Compound	Space group	Case	Theory	Remark	Result	lab value
ordered Ge0.25Si0.75O2	No. 12	neutral vacant oxygen site (Va_O) (site 1 of 3), 36 atoms/cell	DFT-PBEsol	-	mean radial shift ⟨Δr⟩ of the defect's first neighbours (negative if inward) -0.047 Å; maximum atomic displacement in the host lattice 0.267 Å	-
RuNiAl6 intermetallic	No. 187	neutral antisite nickel on the aluminum sublattice (Ni_Al) (next to 7 Al, 1 Ni and 3 Ru), 32-atom supercell, referenced to the pure elements	DFT-PBE	doubtful: it includes the strain energy of another functional's geometry	defect formation energy -1.13 eV	-
aluminum hydride AlH3	No. 167	-	PBE0@PBE	-	calculated lowest direct band-gap energy E_dir 4.070 eV	optical gap 3.72 eV (powder, UV-vis diffuse reflectance absorption edge)
potassium rubidium tin oxide KRbSn2O3	No. 166	neutral vacant potassium site (Va_K), 28-atom supercell, referenced to the pure elements	PET-MAD-S 1.6 (machine-learned potential)	-	defect formation energy 2.47 eV	-
indium silver telluride InAgTe2	No. 113	(100) surface, thickness t = 7.3 Å	DFT-PBE	-	electron affinity χ 4.31 eV	-
ordered Hf0.5Zr0.5	No. 187	-	DFT-PBE	-	mean atomic volume 22.9 Å3/atom	-
Al2NP	P3m1	(11-20) surface, 3.5 Å film	revPBE	-	electron affinity χ 2.96 eV	-
GeO8SiSnZr	No. 6	nitrogen substituting for oxygen (N_O) (next to 2 Ge and 1 Sn), dopant: N, 6.25%	DFT-r2SCAN	-	a 4.545 Å; lattice constant b 3.031 Å; cell length c 9.247 Å; ⟨dNN⟩ (dopant site, 3-fold coordination) 2.000 Å; lattice volume change on a per-atom basis 1.026 %	-
AlB6N7	No. 146	carbon substituting for nitrogen (C_N) (site 2 of 3), on 1 of 28 sublattice sites	HSE06@PBE	doubtful	calculated max. energy gap near EF 2.338 eV	-
TiW2	Cmmm	-	DFT-PBE	-	calculated electronic band gap 0.00 eV	-
ordered PtNi3Ge0.5Si1.5	No. 6	gallium substituting for silicon (Ga_Si) (site 1 of 3), on 1 of 6 sublattice sites	DFT-PBEsol	-	near-Fermi-level density of states (DOS, window half-width ≈ 0.4 eV) 0.376 states/eV per atom	-
B2CSe	No. 160	2D sheet, 1 monolayer	LAK	-	electron effective mass m* 0.45 mₑ	-
AsNbPV	No. 44	(100) surface, thickness t = 5.0 Å	DFT-PBE	-	vacuum work function 4.06 eV	-
ordered KCl0.6Br0.4	No. 166	-	PET-MAD-S 1.6+D3(BJ) (machine-learned potential)	-	formation energy -2.26 eV/atom	-
HfO4Si	No. 109	-	MACE-MPA-0+D3(BJ) (machine-learned potential)	-	formation energy -3.18 eV/atom	HfO4Si (hafnon (zircon structure), I41/amd): formation enthalpy -2050.6 kJ/mol (298 K, drop solution calorimetry)
niobium tungsten oxide NbWO4	No. 65	-	DFT (LDA)	-	formation energy -2.61 eV/atom	-